First-principles data

Within HSE, La2MgN3 (space group Immm) (remark: without LO-TO splitting) is found to have a highest-frequency Γ mode without LO–TO splitting of 701 cm⁻¹. Within GGA-PBEsol, Lu2CoGa8 (space group P4/mmm) is found to have a volume of 16.7 Å^3/atom. RhCoNi₂Pt₂ (space group P1) (fixed RhCoNi₂Ag₂ cell) was studied in GGA-PBEsol, where its electronic DOS in a window of about ±0.2 eV centered on the Fermi energy equals 1.381 states/eV per atom, its spin polarisation in the vicinity of the Fermi level equals -51.45 % and its largest local spin magnetic moment μ_spin equals 2.018 μB. HfZrTaS₆ (space group P3m1) was studied in LDA, where its calculated E_gap equals 0.00 eV. Within HSE, HfVO₄ (space group C2/m) is found to have a largest local spin magnetic moment μ_spin of 1.008 μB. Within HSE06+D3(BJ), Zr₃Pt₂Se₁₀ (space group C2/m) is found to have a calculated E_gap of 0.98 eV. Within rMS-RPBEl, FeO (space group I4/mmm) (remark: not the ground state) is found to have a volume of 10.2 Å^3/atom. As measured, FeO (R-3m) has a volume of 10.07 Å³/atom (8 K, diffraction). Within MACE-MPA-0 (machine-learned potential), VRuCoSi₃ (space group Pmm2) is found to have a volume of 14.6 Å^3/atom. Within LDA, VNi₇ (space group P-6m2) is found to have a formation energy of -0.12 eV/atom. Rh₇Au₂ (space group P-31m) was studied in GGA-PBEsol (remark: without LO-TO splitting), where its highest-frequency Γ mode without LO–TO splitting equals 231 cm⁻¹. SnCo₂SeS₂ (space group C2/m) was studied in PET-OMat-S (machine-learned potential), where its lowest optical-branch frequency at the BZ center (negative for an imaginary mode) equals -47.08 cm⁻¹. WNi7 (space group P-6m2) was studied in WC (remark: doubtful: the average over energy may be far from the value at the Fermi level itself, and can even change the other way), where its electronic DOS in a window of about ±0.2 eV centered on the Fermi energy equals 0.966 states/eV per atom. Within optPBE-vdW, In₂Ga₂AsSb₃ (space group R-3m) is found to have a volume of 26.0 Å^3/atom. Within GGA-PBEsol, Cr4PdAlS8 (space group F-43m) (spins tetrahedral) is found to have an avg. NN distance r_NN of 2.305 Å. NbMnRuGa (space group F-43m) (ε_biax = -3% in the (001) plane) was studied in GGA-PBEsol, where its electronic DOS in a window of about ±0.2 eV centered on the Fermi energy equals 0.850 states/eV per atom, its Fermi-surface average of v_F equals 2.188 10⁵ m/s, its spin polarisation in the vicinity of the Fermi level equals -77.40 %, its largest local spin magnetic moment μ_spin equals 0.899 μB, its MCA energy (positive for easy-axis anisotropy) equals -0.003 meV per atom and its magnetocrystalline anisotropy constant K (K > 0 for an easy axis) equals -0.039 MJ/m³. Pd₃Al (space group Pm-3m) was studied in PET-OMAD-S (machine-learned potential), where its isotropic aggregate V_P equals 4.894 km s⁻¹, its polycrystalline shear wave velocity equals 2.210 km s⁻¹ and its Debye temperature from elastic wave velocities equals 306.2 K.